First-principles data

compound; symmetry; theory; maximum aqueous decomposition free energy per nickel atom between 0.6 and 1.5 V at pH 14 [eV]
MgNi3O4; No. 221; derived from a Pourbaix diagram (r²SCAN+U, with tabulated energies of ions and oxides); 0.45